Simulation summary

V2MoAl [P4_2/mmc], Ta_Mo, sublattice concentration 1/8 by DFT (PBEsol) -> density of states within about 0.4 eV of the Fermi level 1.214 states/eV per atom
Ge3Si5C6 [Cm], Si_Ge^0 (next to 2 C), supercell size: 42 atoms by DFT (PBEsol) -> density of states within about 0.4 eV of the Fermi level 0.127 states/eV per atom
HfZrTaS6 [P312], Ta_i^0, 27-atom supercell, referenced to the pure elements by DFT-LDA (remark: doubtful: it includes the strain energy of another functional's geometry) -> defect formation energy -1.10 eV
Sr2MnCu3Ge4 [C222], Ta substituting for Sr, 1 in 6 by r2SCAN meta-GGA (remark: doubtful: the result may have an error that comes from the set-up or the analysis) -> mean distance from the doped site to its 16 nearest neighbours 3.222 Å
Tl3Cu3Ta2S8 [P1], Cd_Cu (site 2 of 2), sublattice concentration 1/6 by DFT (PBEsol) -> net spin moment of the cell 0.997 μB, largest spin moment on one atom 0.095 μB
double perovskite MgLa2IrO6 by HSE06 hybrid DFT -> largest spin moment on one atom 0.585 μB [measured: ordered moment 0.6 μB (for Ir, new refinement of earlier neutron powder data)]
SrIr2CuGa4 [R-3m], (11-20)-oriented surface, t_film = 4.2 Å by r2SCAN meta-GGA -> calculated band gap 0.00 eV
GaAl5 [P-3m1], (10-10) surface, 4.9 Å film by HLE17 -> density of states within about 0.2 eV of the Fermi level 0.509 states/eV per atom
In4GaScN6 [Pmm2] by HSE06 hybrid DFT -> volume 14.6 Å³ per atom
CdGaNO [Pca2_1], (110)-oriented surface, t_film = 8.9 Å by DFT-LDA (remark: doubtful: it includes the strain energy of another functional's geometry) -> surface energy 1.68 J/m²
Sr3Mg2In9 [C2/m], Ag_In (8-fold site), sublattice concentration 1/18 by r2SCAN meta-GGA -> density of states within about 0.4 eV of the Fermi level 0.324 states/eV per atom
NbTeBr3 [P2/c], v_Te^0, 40-atom supercell, referenced to the pure elements by r2SCAN+D3(BJ) -> defect formation energy 0.77 eV
RuCo3Ni3Zn [Fmm2] by DFT (PBEsol) -> density of states within about 0.4 eV of the Fermi level 1.353 states/eV per atom, spin polarisation near the Fermi level -15.80 %, largest spin moment on one atom 1.411 μB, energy of mixing from RuNi6Zn and RuCo6Zn in the P4/mmm structure 4.131 meV/atom
Sr4BiSbO [Cmcm] by r2SCAN meta-GGA -> volume 31.3 Å³ per atom
Pd4Au3Al [I4/mmm], v_Au^0 (next to 4 Al and 8 Pd), supercell size: 32 atoms by r2SCAN+SOC -> density of states within about 0.4 eV of the Fermi level 0.353 states/eV per atom
Ce2Ni2Sn [Immm], (001)-oriented surface, t_film = 3.9 Å by PBEsol+SOC -> work function 2.39 eV
L11 PtCu [R-3m], Pb_Cu, sublattice concentration 1/16 by r2SCAN+rVV10 -> substitution energy 0.76 eV
CsThS2F [P2_1/m], (010)-oriented surface, t_film = 8.4 Å by HSE12 -> calculated smallest direct gap 3.771 eV
GeSiC [P1], H_i^0, supercell size: 48 atoms by HSE06 hybrid DFT -> density of states within about 0.4 eV of the Fermi level 0.054 states/eV per atom
Hg4ZnSe5 [I-4m2] by HSE06 hybrid DFT -> calculated gap between filled and empty levels 0.155 eV
Ba4AgZn [P4/mmm] by r2SCAN+SOC -> energy of formation -0.16 eV per atom
Cs2GeF2Br3Cl [Fmm2] by rMS-RPBEl (remark: doubtful: it includes the strain energy of another functional's geometry) -> energy of formation -1.64 eV per atom
magnesium selenate [I-4], (100)-oriented surface, t_film = 13.5 Å by DFT (PBEsol) -> mean distance to the nearest neighbour 1.697 Å, distance between the film's outermost nuclei 12.74 Å, shortest distance between two atoms 1.601 Å
BaSrRh6Zn4 [P6/mmm] by DFT-LDA -> density of states within about 0.4 eV of the Fermi level 1.119 states/eV per atom
PdCuSn2 [P-3m1], (11-20) surface, 4.1 Å film by N12 (remark: doubtful) -> work function 3.98 eV
Ca6GaAl [I4/mmm], (100) surface, 7.9 Å film by HSE06 hybrid DFT (remark: doubtful) -> density of states within about 0.2 eV of the Fermi level 0.728 states/eV per atom
rock-salt magnesium selenide, Co_Mg, sublattice concentration 1/27 by r2SCAN meta-GGA -> net spin moment of the cell 3 μB, largest spin moment on one atom 2.480 μB
CrMnRh6 [P4/mmm] by DFT (PBEsol) -> density of states within about 0.4 eV of the Fermi level 0.982 states/eV per atom, spin polarisation near the Fermi level 31.38 %, largest spin moment on one atom 2.959 μB
Zr4Zn2In5 [P2/m] by HSE06 hybrid DFT -> volume 20.9 Å³ per atom
Zr2TaNb3N6 [Pm], C_N (next to 3 Nb and 3 Zr), sublattice concentration 1/12 by DFT (PBEsol) (remark: doubtful: it relaxed to a cell whose proportions differ from the given one's by over 8%) -> density of states within about 0.4 eV of the Fermi level 0.339 states/eV per atom
Zr6PdSn2 [P31m] by r2SCAN meta-GGA -> lattice constant a 8.016 Å, lattice constant c 3.573 Å
Pt2Al, (100) surface slab, thickness ~11 Å, Ir replacing the outermost Pt atoms by HSE06 hybrid DFT -> work function 4.66 eV